Simulation summary

## In2GaAlP4 [Cm]
GW (G₀W₀@PBE) results
computed smallest direct gap: 2.022 eV

## 3C-SiC [F-43m]
GFN1-xTB (tight binding) results
volume: 11.3 Å³ per atom
observed: volume 10.35 Å³/atom (diffraction)